[AM05] In3Ru [P42/mnm, tetragonal]: longitudinal elastic wave velocity = 4.48 km s⁻¹, transverse sound velocity = 2.55 km s⁻¹, Debye temperature T_D = 299 K [experimental value: Debye temperature 258 K (single crystal, calorimetric, specific heat)]